DFT results

r²SCAN run on Mg3SiS4Br2 [P21, No. 4] finished: cell volume per atom = 21.7 Å^3/atom
r²SCAN run on Cu2GeSe3 [R3, No. 146] finished: cell volume per atom = 21.8 Å^3/atom [lab value: Cu2GeSe3 (Cc): volume = 21.48 Å³/atom (293 K, diffraction)]
r²SCAN run on CsRbLuYO4 [Pmm2, No. 25] finished: cell volume per atom = 17.3 Å^3/atom
rev-vdW-DF2 run on ordered AuI0.75Cl0.25 [Pmm2, No. 25] finished: cell volume per atom = 31.0 Å^3/atom
GGA-PBE run on Cs3TeI [Pnma, No. 62] finished: cell volume per atom = 72.2 Å^3/atom
r2SCAN+rVV10 run on BaSr3SiI4 [C2/m, No. 12] finished: cell volume per atom = 41.7 Å^3/atom
GGA-PBE run on FeCrO3F3 [C2/m, No. 12] finished: cell volume per atom = 19.6 Å^3/atom
r²SCAN run on Sc2ZrOs2Cd [P4/mmm, No. 123] finished: cell volume per atom = 18.6 Å^3/atom
r²SCAN run on Li4OsO5 [P-1, No. 2] finished: cell volume per atom = 8.7 Å^3/atom
r²SCAN run on V3AuN [Pm-3m, No. 221] finished: cell volume per atom = 12.7 Å^3/atom
r2SCAN+rVV10 run on Cs2KAu3Bi2 [R3m, No. 160] finished: cell volume per atom = 34.5 Å^3/atom
r²SCAN run on LuPt4Al [I4/mmm, No. 139] finished: cell volume per atom = 15.9 Å^3/atom